1. InAl4P4As (space group R3m), +1% uniaxial strain along [1-100]: PBEsol (remark: without LO-TO splitting) highest phonon wavenumber at q = 0 (without LO–TO splitting) 459 1/cm
2. Br8MgPb2Zn (space group C2/m), ε_[010] = -1.5%, uniaxial: PET-MAD-S 1.6+D3(BJ) (machine-learned potential) (remark: without LO-TO splitting) highest phonon wavenumber at q = 0 (without LO–TO splitting) 232 1/cm
3. AgHg2InS4 (space group I-42m), ε_[001] = +3%, uniaxial: PBEsol (remark: without LO-TO splitting) highest phonon wavenumber at q = 0 (without LO–TO splitting) 296 1/cm
4. Cd2Hg2Se3Te (space group Pm), (100) biaxial strain, ε = +1.5%: PBEsol (remark: without LO-TO splitting) highest phonon wavenumber at q = 0 (without LO–TO splitting) 181 1/cm
5. CrF6Pb (space group R-3): PBEsol (remark: without LO-TO splitting) highest phonon wavenumber at q = 0 (without LO–TO splitting) 580 1/cm
6. CsNaTe (space group F-43m): PBEsol (remark: without LO-TO splitting) highest phonon wavenumber at q = 0 (without LO–TO splitting) 94 1/cm
7. B2GaInSb4 (space group Amm2): PBEsol (remark: without LO-TO splitting) highest phonon wavenumber at q = 0 (without LO–TO splitting) 502 1/cm
8. SrNa6F8 (space group R-3): r2SCAN (remark: without LO-TO splitting) highest phonon wavenumber at q = 0 (without LO–TO splitting) 358 1/cm
9. orthorhombic MgSiN2 (space group Pna21), +1.5% biaxial strain in the (100) plane: r2SCAN (remark: without LO-TO splitting) highest phonon wavenumber at q = 0 (without LO–TO splitting) 944 1/cm; vs measured: unstrained MgSiN2 (wurtzite-derived orthorhombic, Pna21): highest zone-centre phonon 1026 cm⁻¹ (powder, Raman)
10. Mg3Se4Zn (space group R-3m): PBEsol (remark: without LO-TO splitting) highest phonon wavenumber at q = 0 (without LO–TO splitting) 326 1/cm
11. Ta5W (space group P4/mmm): HSE06 (remark: without LO-TO splitting) highest phonon wavenumber at q = 0 (without LO–TO splitting) 175 1/cm
12. BrCs2INa2S (space group I4mm): PBEsol (remark: without LO-TO splitting) highest phonon wavenumber at q = 0 (without LO–TO splitting) 313 1/cm
13. C2NTi3 (space group P-3m1), lattice fixed to that of Zr3C2N: HSE06 (remark: without LO-TO splitting) highest phonon wavenumber at q = 0 (without LO–TO splitting) 536 1/cm
14. Hf2NbS12V5 (space group P1): MACE-MPA-0 (machine-learned potential) (remark: without LO-TO splitting) highest phonon wavenumber at q = 0 (without LO–TO splitting) 388 1/cm
15. ZrTiPd (space group I4mm): EAM (force field) (remark: doubtful: it relaxed to a cell whose proportions differ from the given one's by over 8%; without LO-TO splitting) highest phonon wavenumber at q = 0 (without LO–TO splitting) 222 1/cm
16. Au3BaGa2 (space group P6/mmm), lattice fixed to that of BaPd3Ga2: MACE-MPA-0 (machine-learned potential) (remark: without LO-TO splitting) highest phonon wavenumber at q = 0 (without LO–TO splitting) 226 1/cm
17. Au2BaP2Sr (space group P-3m1), lattice fixed to that of BaSrAg2P2: PET-OMAD-S (machine-learned potential) (remark: without LO-TO splitting) highest phonon wavenumber at q = 0 (without LO–TO splitting) 200 1/cm
18. ZrNbW2C2 (space group Pm): PBEsol (remark: without LO-TO splitting) highest phonon wavenumber at q = 0 (without LO–TO splitting) 683 1/cm
19. Au2F8LiNa (space group C2/m), (001) biaxial strain, ε = +3.6%: PBEsol (remark: without LO-TO splitting) highest phonon wavenumber at q = 0 (without LO–TO splitting) 589 1/cm
20. VCo2Zn (space group P4/mmm): PET-OMat-S (machine-learned potential) (remark: without LO-TO splitting) highest phonon wavenumber at q = 0 (without LO–TO splitting) 274 1/cm
21. Br6Na2PTl (space group R-3): r2SCAN (remark: without LO-TO splitting) highest phonon wavenumber at q = 0 (without LO–TO splitting) 255 1/cm
22. CoN2Ti4Zn (space group Amm2), (010) biaxial strain, ε = +1.2%: PET-OMat-S (machine-learned potential) (remark: without LO-TO splitting) highest phonon wavenumber at q = 0 (without LO–TO splitting) 599 1/cm
23. β-O2Se, (001) biaxial strain, ε = +0.8%: PET-OMat-S+D3(BJ) (machine-learned potential) (remark: without LO-TO splitting) highest phonon wavenumber at q = 0 (without LO–TO splitting) 886 1/cm
24. B2 AuMg, (001) biaxial strain, ε = +0.75%: MACE-MPA-0 (machine-learned potential) (remark: without LO-TO splitting) highest phonon wavenumber at q = 0 (without LO–TO splitting) 183 1/cm
25. AlAs3Ga3P (space group P3m1): r2SCAN (remark: without LO-TO splitting) highest phonon wavenumber at q = 0 (without LO–TO splitting) 383 1/cm
26. F4INO (space group I4cm), P = 3 GPa: HSE06+D3 (remark: without LO-TO splitting) highest phonon wavenumber at q = 0 (without LO–TO splitting) 2470 1/cm
27. Au2Pt3 (space group P-3m1), (11-20) biaxial strain, ε = +1%: r2SCAN (remark: without LO-TO splitting) highest phonon wavenumber at q = 0 (without LO–TO splitting) 148 1/cm
28. In3BAs4 (space group Pmm2): PBEsol (remark: without LO-TO splitting) highest phonon wavenumber at q = 0 (without LO–TO splitting) 565 1/cm
29. AlAuS2 (space group C2/c), (001) biaxial strain, ε = +1.5%: r2SCAN (remark: without LO-TO splitting) highest phonon wavenumber at q = 0 (without LO–TO splitting) 446 1/cm
30. Rh3Sb (space group Pm-3m): BEEF-vdW (remark: without LO-TO splitting) highest phonon wavenumber at q = 0 (without LO–TO splitting) 219 1/cm
31. PdPtSi4 (space group P4/mmm): HSE06 (remark: without LO-TO splitting) highest phonon wavenumber at q = 0 (without LO–TO splitting) 406 1/cm
32. orthorhombic BaF2 (space group Pnma): r2SCAN (remark: without LO-TO splitting) highest phonon wavenumber at q = 0 (without LO–TO splitting) 339 1/cm; vs measured: BaF2 (fluorite, Fm-3m): highest zone-centre phonon 240.9 cm⁻¹ (single crystal, 300 K, Raman spectroscopy)